DFT results

[PBEsol] Fe2CrMgB4 in Pmmm: aggregate compressional wave velocity VP = 8.280 km/s, transverse elastic wave velocity in the polycrystal = 4.967 km/s, Debye temperature from elastic constants = 790.6 K
[LDA] In2Au2Sb in P-3m1 (remark: doubtful: it includes the strain energy of another functional's geometry): E_form = -0.04 eV/atom
[PBEsol+DMFT] gamma-Ni2SiO4, ε = -1.5% along [111], all other strain components zero: largest local d moment surviving at long times in the paramagnet = 1.875 Bohr magnetons, max. d-shell μ_inst = 1.908 Bohr magnetons
[MACE-MPA-0 (machine-learned potential)] Co6Mn5Fe in C2/m: B0 = 89 GPa
[PBEsol] AuPbBi in P3m1, -1% biaxial strain in the (0001) plane (remark: doubtful): strain energy = 0.797 meV per atom
[r2SCAN] C10H10AgN2S8 in P-1: density of electronic states g(E) within roughly 0.4 eV on either side of the Fermi level = 0.164 states/eV per atom
[GW (G0W0@r2SCAN)] Ga2TeSe in P-6m2: computed VBM–CBM gap = 1.35 eV; vs observed: GaTe0.5Se0.5 (alloy, monoclinic, C2/m): band gap 1.8 eV (nanostructure, photoluminescence)
[r2SCAN] palmierite-type V2Sr3O8, -0.75% [1-100] uniaxial strain: average lateral strain = 0.202 %
[PBEsol+DMFT] TiN2 in Pnnm, on the lattice of RuN2: largest local d moment surviving at long times in the paramagnet = 0.027 Bohr magnetons, max. d-shell μ_inst = 1.325 Bohr magnetons
[SCAN] AlB2-type NbB2, +2.25% shear deformation between [1-100] and [11-20]: density of electronic states g(E) within roughly 0.2 eV on either side of the Fermi level = 0.335 states/eV per atom, mean Fermi velocity ⟨vF⟩ = 8.342 10⁵ m/s
[SG4] SnGa5Ba5 in P-6m2, +1.2% (0001) biaxial strain: computed VBM–CBM gap = 0.00 eV
[PBEsol] Sn4NiPd in P4/mmm, +1.5% [001] uniaxial strain: density of electronic states g(E) within roughly 0.2 eV on either side of the Fermi level = 0.410 states/eV per atom, strain energy = 1.332 meV per atom, uniaxial stress (+ tensile, − compressive) = 1.483 GPa
[r2SCAN+rVV10] Pb4CdSeTe4 in Imm2: CBM effective mass = 0.23 m0
[optB88-vdW] Al3Ga3Sb2PAs3 in Cm, +1.5% [100] uniaxial strain: CBM effective mass = 0.21 m0
[r2SCAN] Al3Cu4PtNi2 in P3m1, external pressure of 16 GPa: density of electronic states g(E) within roughly 0.2 eV on either side of the Fermi level = 0.344 states/eV per atom
[PBEsol] Mg2GeSiO6 in Cc: E_form = -2.58 eV/atom
[PBEsol] Ni3Fe4 in I4/mmm, -3.6% [001] uniaxial strain: cell volume per atom = 10.7 A^3/atom
[LDA] N in C2/c, external pressure of 2 GPa: computed VBM–CBM gap = 6.64 eV; vs observed: N2 (Pa-3): optical gap 8.5 eV (film, 6 K, VUV absorption)
[HSE06] ScBiS2 in C2/c (remark: doubtful: it includes the strain energy of another functional's geometry): E_form = -1.39 eV/atom
[r2SCAN] Cd3HgS4 in R3m, +2% biaxial strain in the (11-20) plane: lowest photon energy hν with α ≥ 10 μm⁻¹ = 2.558 eV, reflectance at 589 nm = 20.08 %, refractive index at 589 nm = 2.585, optical constant k at λ = 589 nm = 0.294, refractive index at 193 nm = 2.200, optical constant k at λ = 193 nm = 1.687
[BEEF-vdW] AgZrGe2 in P4/nmm: density of electronic states g(E) within roughly 0.2 eV on either side of the Fermi level = 0.444 states/eV per atom
[BEEF-vdW] TaYMgBaO6 in F-43m: lowest Γ-point phonon frequency excluding acoustic modes (imaginary reported as negative) = -271.8 cm⁻¹
[MACE-MPA-0 (machine-learned potential)] PbSnSr2O6 in C2/m: B0 = 127 GPa
[PBEsol] In2Au in Fm-3m, -1.5% (110) biaxial strain: density of electronic states g(E) within roughly 0.2 eV on either side of the Fermi level = 0.342 states/eV per atom, mean Fermi velocity ⟨vF⟩ = 11.40 10⁵ m/s, average in-plane stress (σxx + σyy)/2 (tensile > 0) = -1.270 GPa
[PBEsol] Pt4Co5Ti in P4/mmm: reflectance at 589 nm = 63.75 %, refractive index at 589 nm = 2.793, optical constant k at λ = 589 nm = 4.053, refractive index at 193 nm = 1.264, optical constant k at λ = 193 nm = 1.900
[r2SCAN] CsBrF2 in R-3m: lowest Γ-point phonon frequency excluding acoustic modes (imaginary reported as negative) = 51.83 cm⁻¹
[vdW-DF-C09] Ir3TaO8 in R-3: cell volume per atom = 9.9 A^3/atom
[HISS] GaRhZr in P-62m: density of electronic states g(E) within roughly 0.2 eV on either side of the Fermi level = 0.205 states/eV per atom
[r2SCAN] Ga3Hf2 in Cmcm: E_form = -0.47 eV/atom
[MACE-MPA-0 (machine-learned potential)] Ni4Pt4Fe in I4/mmm: GH = 89.32 GPa, isotropic Young's modulus in the Voigt–Reuss–Hill (VRH) scheme = 236.8 GPa, elastic modulus C11 = 346.0 GPa, elastic modulus C12 = 141.0 GPa, elastic modulus C13 = 187.4 GPa, elastic modulus C33 = 310.3 GPa
[HSE06] Ni2PtCoSi4 in Amm2, Amm2 ordering, 60% unlike pairs (remark: doubtful: it includes the strain energy of another functional's geometry): E_form = -0.30 eV/atom
[HSEsol] Ca2LiNaI6 in R3: computed lowest direct band-gap energy E_dir = 4.885 eV